DFT results

Measurements on ReNiSr2O6 (I4/m) find a volume of 12.17 Å³/atom (diffraction). Within r²SCAN, double perovskite ReNiSr2O6 is found to have an atomic volume of 12.1 Å3/atom.
A random alloy of LaPd0.75Ni0.25Ge2 [Cmcm] was studied in r²SCAN, where its atomic volume equals 20.7 Å3/atom.
Within r2SCAN+U+rVV10, Rb2Mo2O5(C2O4)2·2H2O [P21/c] is found to have an atomic volume of 13.2 Å3/atom.
A disordered solid solution of MgW0.35Mo0.65O4 [P2/c, monoclinic] was studied in r²SCAN, where its atomic volume equals 10.9 Å3/atom.
When Cu2BaO2 (I41/amd) is measured, the volume is 16.48 Å³/atom (diffraction). Cu2BaO2 [I41/amd, tetragonal] was studied in r²SCAN, where its atomic volume equals 16.5 Å3/atom.
Within r²SCAN, VNb3O8 [Cm, monoclinic] is found to have an atomic volume of 13.2 Å3/atom.
AlFe2O4 spinel [Fd-3m, cubic] was studied in r²SCAN, where its atomic volume equals 10.1 Å3/atom.
A random alloy of Sc1.5In0.5Si2O7 [C2/m] was studied in r²SCAN, where its atomic volume equals 11.6 Å3/atom.
As measured, MgAl2S4 (Pnma) has a volume of 19.10 Å³/atom (diffraction). Within r²SCAN, olivine-type magnesium thioaluminate is found to have an atomic volume of 19.2 Å3/atom.
Within r²SCAN, a disordered solid solution of Ti0.25Hf0.75Si [Pnma, orthorhombic] is found to have an atomic volume of 16.4 Å3/atom.
Measurements on AgCd2GaS4 (Pmn21) find a volume of 23.30 Å³/atom (293 K, diffraction). Within r²SCAN, AgCd2GaS4 [Pmn21] is found to have an atomic volume of 23.5 Å3/atom.
Within r²SCAN, Sr2Ca2P2O [I4/mmm] is found to have an atomic volume of 23.5 Å3/atom.
As measured, Ag3F8 (P21/c) has a volume of 13.71 Å³/atom (diffraction). Within r²SCAN, Ag3F8 [P21/c] is found to have an atomic volume of 13.6 Å3/atom.
V4SrO8 [C2/m, monoclinic] was studied in r²SCAN, where its atomic volume equals 13.3 Å3/atom.
A disordered solid solution of Sr3VMnO7 [I4/mmm, tetragonal] was studied in r2SCAN+U, where its atomic volume equals 12.7 Å3/atom.
Cd2HgS3 [Cc, monoclinic] was studied in r2SCAN+rVV10, where its atomic volume equals 25.2 Å3/atom.
Sn2TiSe6 [C2/m, monoclinic] was studied in r2SCAN+rVV10, where its atomic volume equals 25.5 Å3/atom.
RbSH·H2O [Cmc21, orthorhombic] was studied in r2SCAN+rVV10, where its atomic volume equals 16.0 Å3/atom.
As measured, AgInP2O7 (P21/c) has a volume of 12.82 Å³/atom (296 K, diffraction). Within r²SCAN, AgInP2O7 [P21/c] is found to have an atomic volume of 12.9 Å3/atom.
Within r2SCAN+U, BaFe3P3O12 [Imma, orthorhombic] is found to have an atomic volume of 12.5 Å3/atom.
Within r²SCAN, a disordered solid solution of Zr0.625Hf0.375O2 [P21/c, monoclinic] is found to have an atomic volume of 11.7 Å3/atom.
NiLi2Cl5 [Cmcm, orthorhombic] was studied in r2SCAN+U+rVV10, where its atomic volume equals 20.4 Å3/atom.
A disordered solid solution of Co2Mn0.5Hf0.5Sn [Fm-3m, cubic] was studied in r²SCAN, where its atomic volume equals 14.2 Å3/atom.
A disordered solid solution of ZnSnAs0.208P1.792 [I-42d, tetragonal] was studied in r2SCAN+rVV10, where its atomic volume equals 22.6 Å3/atom.
Within r2SCAN+U, a disordered solid solution of SrV0.25Nb0.75O3 [Pm-3m, cubic] is found to have an atomic volume of 12.9 Å3/atom.
As measured, BaV2P4O14 (C2/c) has a volume of 12.52 Å³/atom (diffraction). Within r2SCAN+U, BaV2P4O14 [P-1, triclinic] is found to have an atomic volume of 13.6 Å3/atom.
weberite-type La3TaO7 [Cmcm] was studied in r²SCAN, where its atomic volume equals 15.0 Å3/atom.
Within r²SCAN, Ba2Ru7O18 [P-1] is found to have an atomic volume of 12.1 Å3/atom.
A disordered solid solution of V0.25Mo0.75 [Im-3m, cubic] was studied in r²SCAN, where its atomic volume equals 15.0 Å3/atom.
Within r2SCAN+rVV10, BiCuF6 [C2/m] is found to have an atomic volume of 12.3 Å3/atom.
A disordered solid solution of Gd2Ti0.5Ru1.5O7 [Fd-3m, cubic] was studied in r²SCAN, where its atomic volume equals 12.1 Å3/atom.
Within r²SCAN, ordered BeSiAs0.5P1.5 [C2, monoclinic] is found to have an atomic volume of 17.2 Å3/atom.